First-principles data

Se in C2/m, at 2 GPa; r²SCAN+D3(BJ) (remark: doubtful: the gap is so narrow that the bands may be crossed or inverted); calculated min. direct gap: 0.568 eV; vs experiment: Se (P3221) at ambient pressure: smallest direct gap = 1.95 eV (at an unstated temperature)
MgSc2Se4 in I-42m, #121; LDA; calculated min. direct gap: 2.061 eV; vs experiment: MgSc2Se4 (Fd-3m): band gap = 2.3 eV (powder, optical absorption)